Computed values

SCAN0 predicts that GaSb (space group P42/mnm) has a computed smallest direct gap of 1.324 eV. When GaSb (zinc blende, F-43m) is measured, the band gap is 0.81 eV (0 K, temperature-dependent photoluminescence).
ωB97X predicts that rhombohedral Ag3AuSe2 (silver gold selenide) (space group R-3c) (cell parameters taken from Na3AuSe2) has a computed smallest direct gap of 5.636 eV. Experimentally, unstrained Ag3AuSe2 (I4132) has a band gap of 0.9 eV (powder, diffuse reflectance).
HSE06 hybrid DFT predicts that monoclinic Cs4Pt2S2TeSe (space group Cm) (at 6 GPa) has a computed smallest direct gap of 2.281 eV.
M06-SX gives monoclinic Hg2Zn2Se3Te (space group Cm) a computed smallest direct gap of 0.881 eV.
vdW-DF-C09 predicts that cubic carbon monoxide (space group P213) has a computed smallest direct gap of 5.348 eV.
HSE06 hybrid DFT gives SrBePH (space group P3m1) (on the lattice of CaBePH) a computed smallest direct gap of 3.159 eV.
HSE06 hybrid DFT gives trigonal GaBP2 (space group P3m1) a computed smallest direct gap of 1.840 eV.
HISS gives orthorhombic Ga2BSb3 (space group Imm2) a computed smallest direct gap of 1.206 eV.
DD-r²SCANH predicts that Zr2TiS3H3I3 (space group Cm) has a computed smallest direct gap of 2.258 eV.
DD-RSH-CAM predicts that orthorhombic ordered Hg0.25Mg0.75Te (space group Amm2) has a computed smallest direct gap of 2.127 eV.
GW (G0W0@r²SCAN) predicts that triclinic PdSe2Br6 (space group P-1) (at 3 GPa) has a computed smallest direct gap of 1.934 eV.
LDA+SOC gives rhombohedral RbBe2BO3F2 (space group R32) a computed smallest direct gap of 6.198 eV. Experimentally, it has an optical gap of 8.18 eV (UV absorption edge).